| Crystal | Space group | measured | Method | Result |
|---|---|---|---|---|
| Cu3Ge4As7 | C2 | - | DFT-PBEsol | mean linear thermal expansion at 300 K in the full quasi-harmonic approximation by PBEsol 6.2 10⁻⁶/K; share of the other modes' expansion at 300 K that stiffening modes cancel, by PBEsol 30 % |
| tetragonal ZrH₂ | - | linear thermal expansion coefficient = 9.3 10⁻⁶/K (polycrystal, 297 to 573 K, X-ray diffraction) | PBEsol, fully quasi-harmonic | mean linear thermal expansion at 300 K in the full quasi-harmonic approximation by PBEsol 6.3 10⁻⁶/K |
| Nd2ThN3 | I4/mmm | - | DFT-PBEsol | mean linear thermal expansion at 300 K in the full quasi-harmonic approximation by PBEsol 7.7 10⁻⁶/K; share of the other modes' expansion at 300 K that stiffening modes cancel, by PBEsol 0.0 % |
| AcPdSn | Pnma | - | DFT-PBEsol | mean linear thermal expansion at 300 K in the full quasi-harmonic approximation by PBEsol 15.9 10⁻⁶/K; share of the other modes' expansion at 300 K that stiffening modes cancel, by PBEsol 0.0 % |
| CaPtAs | P63/mmc | - | PBEsol, fully quasi-harmonic | mean linear thermal expansion at 300 K in the full quasi-harmonic approximation by PBEsol 12.5 10⁻⁶/K |
| Ga3Si5P2 | Pmma | - | DFT-PBEsol | mean linear thermal expansion at 300 K in the full quasi-harmonic approximation by PBEsol 3.5 10⁻⁶/K; share of the other modes' expansion at 300 K that stiffening modes cancel, by PBEsol 37 % |
| Ca₅Ga₃ | I4/mcm | - | DFT-PBEsol | mean linear thermal expansion at 300 K in the full quasi-harmonic approximation by PBEsol 20.3 10⁻⁶/K; share of the other modes' expansion at 300 K that stiffening modes cancel, by PBEsol 0.0 %; adiabatic warming under pressure at 300 K by PBEsol 11.5 K/GPa |
| NdRu₂B₂ | Fddd | - | DFT-PBEsol | mean linear thermal expansion at 300 K in the full quasi-harmonic approximation by PBEsol 5.1 10⁻⁶/K; share of the other modes' expansion at 300 K that stiffening modes cancel, by PBEsol 2 %; absolute value of the mean linear thermal expansion at 300 K by PBEsol 5.0 10⁻⁶/K |